Within PBE0@PBE, a nanosheet of SnPtS$_3$Se (uniaxially strained by +6% along a shortest lattice vector) is found to have a calculated minimum direct band gap of 2.962 eV. Within PBE0@PBE, Cs$_2$Au$_2$Br$_3$Cl$_3$ (Fmm2, orthorhombic) ((100)-plane biaxial strain: -1.2%) is found to have a calculated minimum direct band gap of 1.792 eV. Within HSE06@PBE, M'-type lutetium tantalate ([010] axis strained by +2%, remaining dimensions unchanged) is found to have a calculated minimum direct band gap of 6.425 eV. Within DFT (r2SCAN), ScGa3Al2N6 (P3m1) is found to have a calculated minimum direct band gap of 3.118 eV. CdZnSe2 (P-3m1) (on the lattice of CdZnTe2) was studied in rev-vdW-DF2, where its calculated minimum direct band gap equals 0.999 eV. Experiment gives unstrained CdZnSe2 (alloy, F-43m) a band gap of 2.1 eV (experimental value quoted from Adachi's 2009 compilation). Within DFT-LDA, orthorhombic magnesium silicon nitride (Pna2$_1$, orthorhombic) is found to have a calculated minimum direct band gap of 4.576 eV. Measurements on MgSiN2 (Pna21) find a smallest direct gap of 6.35 eV (film, optical transmittance). Within DFT-LDA, GeBi2As2I2 (R-3m) (remark: doubtful: the gap is so narrow that the bands may be crossed or inverted) is found to have a calculated minimum direct band gap of 0.130 eV. Within DFT (PBE), AlTaO4 (Cmmm) (at 15 GPa) is found to have a calculated minimum direct band gap of 1.803 eV. rock-salt sodium bromide (Fm$\bar{3}$m, cubic) was studied in GW (G0W0 from PBE), where its calculated minimum direct band gap equals 6.676 eV. Experiment gives it a band gap of 7.1 eV. Within DFT (PBEsol), aluminium niobate (AlNbO$_4$) (Pbcn, orthorhombic) ((001)-plane biaxial strain: -2.4%) is found to have a calculated minimum direct band gap of 2.847 eV. Within PBE+D3(BJ), Hf$_2$Zr$_2$S$_3$Se$_5$ (P3m1, trigonal) (remark: doubtful: the gap is so narrow that the bands may be crossed or inverted) is found to have a calculated minimum direct band gap of 0.866 eV. HfSn$_2$SiO$_8$ (Cmm2, orthorhombic) (ε_[010] = -2.25%, uniaxial) was studied in WC, where its calculated minimum direct band gap equals 1.992 eV. AlB3N4 (C2/m) (-1% biaxial strain in the (001) plane) was studied in PBE0@PBE (remark: doubtful: the cell may not be fully relaxed), where its calculated minimum direct band gap equals 4.690 eV. Within hybrid DFT (HSE06), Sc$_2$BaSnO$_6$ (R3, rhombohedral) is found to have a calculated minimum direct band gap of 4.448 eV. Within hybrid DFT (HSE06), SnGeSSe$_3$ (P3m1, trigonal) is found to have a calculated minimum direct band gap of 1.143 eV. rock-salt magnesium selenide (+2.4% biaxial strain in (111), no Poisson relaxation) was studied in HSE06@PBE, where its calculated minimum direct band gap equals 3.110 eV. Experimentally, unstrained MgSe (zinc blende, F-43m) has a band gap of 4.05 eV (300 K). Within HSE06@PBE, ZrSnS$_4$ (P3m1, trigonal) (shear strain of +3% between the [1$\bar{1}$00] and [0001] directions) is found to have a calculated minimum direct band gap of 2.493 eV. Sn$_3$GeSi$_2$N$_8$ (Pm, monoclinic) (+3% biaxial strain in (001), no Poisson relaxation) was studied in revPBE, where its calculated minimum direct band gap equals 1.136 eV. Within HSE06@PBE, ordered In$_{0.5}$Ga$_{0.5}$S (P$\bar{6}$m2, hexagonal) is found to have a calculated minimum direct band gap of 1.820 eV. cubic perovskite calcium hafnate (Pm$\bar{3}$m, cubic) (pressure: 12 GPa) was studied in GW (G0W0 from LDA), where its calculated minimum direct band gap equals 6.259 eV. ordered Ge$_{0.9}$Si$_{0.1}$ (R3m, rhombohedral) was studied in r2SCAN+rVV10, where its calculated minimum direct band gap equals 0.514 eV. Within DFT-LDA, Ga$_3$PAs$_2$ (P3m1, trigonal) ([1$\bar{1}$00] axis strained by -3%, remaining dimensions unchanged) is found to have a calculated minimum direct band gap of 0.686 eV. rutile-type silicon dioxide (pressure: 8 GPa) was studied in HSE06@PBE, where its calculated minimum direct band gap equals 7.894 eV. Experiment gives SiO2 (P42/mnm) at ambient pressure an optical gap of 8.75 eV (single crystal, 290 K, optical absorption threshold). A sheet of RuNiBr6 was studied in DFT (PBEsol) (remark: doubtful: the gap is so narrow that the bands may be crossed or inverted), where its calculated minimum direct band gap equals 0.109 eV. KAgBr$_2$ (P$\bar{3}$m1, trigonal) (in the KAgCl$_2$ lattice) was studied in HSE06@PBE, where its calculated minimum direct band gap equals 3.986 eV. Within DFT (PBE), ordered WS$_{0.75}$Se$_{1.25}$ (P3m1, trigonal) ((0001)-plane biaxial strain: +1.5%) is found to have a calculated minimum direct band gap of 1.051 eV. Within HSE06@PBE, spinel zinc indate (Fd$\bar{3}$m, cubic) (ε_[001] = -2.4%, uniaxial) is found to have a calculated minimum direct band gap of 2.654 eV. Within hybrid DFT (HSE06), Hg$_3$Zn$_3$SeTe$_5$ (P3m1, trigonal) ((0001)-plane biaxial strain: +1.5%) is found to have a calculated minimum direct band gap of 0.560 eV. Within DFT (PBE), ordered Cd$_{0.5}$Zn$_{0.5}$O (R3m, rhombohedral) (shear strain of +2.25% between the [11$\bar{2}$0] and [0001] directions) (remark: doubtful: the gap is so narrow that the bands may be crossed or inverted) is found to have a calculated minimum direct band gap of 0.038 eV. Within rev-vdW-DF2, ScGe$_2$SbSe$_5$ (P3m1, trigonal) is found to have a calculated minimum direct band gap of 0.652 eV. Within hybrid DFT (HSE06), Cd6Se5Te (P3m1) is found to have a calculated minimum direct band gap of 0.852 eV. Within GW (G0W0 from PBEsol), GeSi$_2$ (P$\bar{3}$m1, trigonal) ((0001)-plane biaxial strain: +2%) is found to have a calculated minimum direct band gap of 1.208 eV.